According to HSE06, ZrTi2O6 [P-31m] has a theoretical smallest direct band-gap energy E_g,dir of 4.49 eV and a theoretical band-gap energy (incl. SOC) of 4.29 eV.

According to r2SCAN, Ni3Pd [I4/mmm] has a largest local moment of 0.88 μ_B, a saturation magnetic polarisation J_s of 0.67 T, an absolute value of the spin polarization at E_F of 78 % and a lowest energy among non-FM spin configurations, referenced to FM of 85 meV per magnetic atom. As measured, Ni0.75Pd0.25 (alloy, Fm-3m) has a saturation moment per atom of 0.59 μB.

According to r2SCAN0, Ba23Sr8PdO32 [Pmmm] (no spin) has a theoretical energy gap of 3.23 eV.

According to r2SCAN, the (331) surface of MgZr8 [Cmcm] has a surface energy per unit area of 1.61 J m-2.

At the r2SCAN level, Mg4Ni5Sb4 [R3m] shows a G-modulus of 50 GPa and an E of 129 GPa.

According to r2SCAN, Zn32Ta15AsO72 [P3] has a magnetization M of 0.00 μB per atom.

At the r2SCAN level, the (100) surface of Y5Ir3 [P4/ncc] shows a surface energy per unit area of 1.30 J m-2.

According to r2SCAN+rVV10, MnIrO4 [I41md] has a formation energy per atom of -1.51 eV atom⁻¹.